ordered HfS1.75Te0.25 (R3m, No. 160) was studied in DFT-PBEsol, where its mean atomic volume equals 23.0 Å3/atom.
Nb1 S4 Se2 Sn2 (P3m1, No. 156) was studied in optB86b-vdW, where its calculated bandgap energy equals 0.00 eV.
RuFeAl2 (P4/mmm) was studied in SevenNet-0 (machine-learned potential), where its C44 equals 97.80 GPa, its ν_VRH equals 0.292, its longitudinal wave speed c_L in a polycrystal equals 5.909 km s⁻¹, its S-wave velocity of the polycrystalline material equals 3.204 km s⁻¹ and its Debye temperature from elastic constants equals 454.5 K.
Within GW (G0W0@PBE), cubic perovskite PbSnO3 is found to have a calculated smallest valence-to-conduction band gap at the same k-point of 3.770 eV. When PbSnO3 (Fd-3m) is measured, the band gap is 2.8 eV (powder, UV-vis diffuse reflectance).
Hg3S2Se (Cm) was studied in vdW-DF2, where its ΔH_f equals -0.27 eV per atom.
As3 B2 Ga4 N3 (Cm, No. 8) was studied in PET-MAD-S 1.6 (machine-learned potential), where its lowest Γ-point phonon frequency excluding acoustic modes (imaginary reported as negative) equals -70.41 cm^-1.
Within DFT-PBE, Co2 I1 P1 (P-6m2, No. 187) is found to have a mean atomic volume of 16.0 Å3/atom.
Within DFT-PBE, ordered In0.75Ga0.25Te (P3m1, No. 156) (under biaxial strain of -3% in the (0001) plane) is found to have a calculated smallest valence-to-conduction band gap at the same k-point of 0.835 eV.
Nb1 O4 V1 (Cmmm, No. 65) (-1.2% uniaxial strain parallel to [100]) was studied in DFT-PBEsol, where its net magnetization equals 0.30 Bohr magnetons per atom.
Ca1 Si2 (I4_1/amd, No. 141) was studied in DFT-PBEsol, where its mean atomic volume equals 20.0 Å3/atom. Experiment gives Ca1 Si2 (P-3m1) a volume of 22.25 Å³/atom (diffraction).
Within DFT (LDA), La1 O3 Sc1 (P3m1, No. 156) is found to have a ΔH_f of -3.63 eV per atom.
Al1 Co2 Cu1 (Pmmm, No. 47) (keeping the Ta2CuAl lattice) was studied in revTPSS, where its calculated bandgap energy equals 0.00 eV.